Calculated properties

CaIn2SiO6 (Cc); PBEsol (remark: doubtful); reciprocal of the direction-averaged inverse hole effective mass: 2.467 mₑ
ZrS3 (Cmcm), +1.5% uniaxial strain along [001]; EV93 (remark: doubtful); reciprocal of the direction-averaged inverse hole effective mass: 1.327 mₑ [experiment: unstrained ZrS3 (P21/m): hole mass 0.49 m_e (along a, nano-ARPES)]
CaMgPb2P4 (I-4); PBEsol; reciprocal of the direction-averaged inverse hole effective mass: 0.255 mₑ
ordered CaZr0.75Ti0.25O3 (P4/mmm), pressurized to 2 GPa; AM05; reciprocal of the direction-averaged inverse hole effective mass: 1.378 mₑ
Ruddlesden-Popper Ba2ZrO4 (I4/mmm), shear strain of +4.5% between the [001] and [100] directions; LDA (remark: doubtful); reciprocal of the direction-averaged inverse hole effective mass: 1.490 mₑ
Xe (Fm-3m), at 4 GPa; mTASK; reciprocal of the direction-averaged inverse hole effective mass: 0.966 mₑ
ordered Sr0.25Ca0.75TiO3 (Amm2); r2SCAN; reciprocal of the direction-averaged inverse hole effective mass: 1.590 mₑ
BeCd3Zn6S10 (Pm); PBEsol; reciprocal of the direction-averaged inverse hole effective mass: 0.549 mₑ
alpha-CF4 (C2/c), at 1 GPa; optB86b-vdW (remark: doubtful); reciprocal of the direction-averaged inverse hole effective mass: 7.879 mₑ
Ba2SbTaO6 (R-3), pressurized to 6 GPa; PBEsol (remark: doubtful); reciprocal of the direction-averaged inverse hole effective mass: 0.331 mₑ
Cd2GeSiP4 (I-4); r2SCAN; reciprocal of the direction-averaged inverse hole effective mass: 0.270 mₑ
ordered In0.8Al0.2P0.8Sb0.2 (Imm2), pressurized to 4 GPa; PBEsol (remark: doubtful); reciprocal of the direction-averaged inverse hole effective mass: 0.164 mₑ
Yb2H3Br (P-3m1); EV93 (remark: 4f levels left out); reciprocal of the direction-averaged inverse hole effective mass: 0.277 mₑ
ZnP2 (Pna21), at 5 GPa; r2SCAN; reciprocal of the direction-averaged inverse hole effective mass: 0.392 mₑ [experiment: ZnP2 (P21/c) at ambient pressure: hole mass 4.27 m_e (along a, exciton reflectivity and transmission spectra)]
C4H4N6S2 (C2/c), pressurized to 4 GPa; r²SCAN+rVV10; reciprocal of the direction-averaged inverse hole effective mass: 2.059 mₑ
PbHfSe3 (Amm2); SCAN; reciprocal of the direction-averaged inverse hole effective mass: 0.496 mₑ; median of the optical transition energies: 3.337 eV